Calculated properties

With r2SCAN, we obtain for AcPaPt2P2 (P-3m1, #164) a formation energy of -1.38 eV/atom.
With r2SCAN, we obtain for Cr4NbN5 (P-6m2, #187) an electron effective mass of 1.11 m_e.
Calculations on CaErGa (Pnma, #62) with r2SCAN yield a formation energy of -0.48 eV/atom.
With r2SCAN, we obtain for Zr5Bi3Se (P63/mcm, #193) a volume of 22.7 Å³/atom.
Calculations on CsCl-type TlI (Pm-3m, #221) with GLLB-SC yield a computed excess of the least direct gap over the band gap in GLLB-SC of 0.41 eV.
Calculations on Na4ZnP2 (R-3m) with r2SCAN+rVV10 yield a static dielectric constant of 8.3.
With r2SCAN+rVV10, we obtain for La2SbN (P4/nmm, #129) a magnetic moment of 0.00 μB/atom.
Calculations on CuGaTe2 (Pna21, #33) with r2SCAN+rVV10 yield a magnetic moment of 0.00 μB/atom.
With HSE06, we obtain for BaTiS3 (P63mc, #186) a computed band gap of 0.73 eV. In the lab, BaTiS3 (quasi-1D hexagonal, P63cm) shows a band gap of 0.28 eV (optical absorption).
With r2SCAN, we obtain for ZrBrCl4 (P-1, #2) a holes' distance to the next band at their edge of 0.05 eV, an electrons' least distance to the next band, among the states near their edge of 0.32 eV, a holes' least distance to the next band, among the states near their edge of 0.00 eV and a limited density-of-states mass of the electrons in r2SCAN of 1.69 mₑ.
Calculations on K2SrO2 (Ibam) with HSE06 yield a computed band gap of 3.01 eV.
With r2SCAN, harmonic, we obtain for RbNa3Mg4F12 (R3, #146) a lowest optical phonon at Γ (negative if imaginary) by r2SCAN of 61 cm⁻¹, a highest phonon at Γ without the LO shift by r2SCAN of 548 cm⁻¹, a lowest phonon among the waves that double the cell (negative if imaginary) by r2SCAN of 48 cm⁻¹, a most imaginary phonon (negative, or 0 if there is none) by r2SCAN of 0 cm⁻¹, a top of the phonon spectrum by r2SCAN of 580 cm⁻¹ and a mean phonon frequency by r2SCAN of 266 cm⁻¹.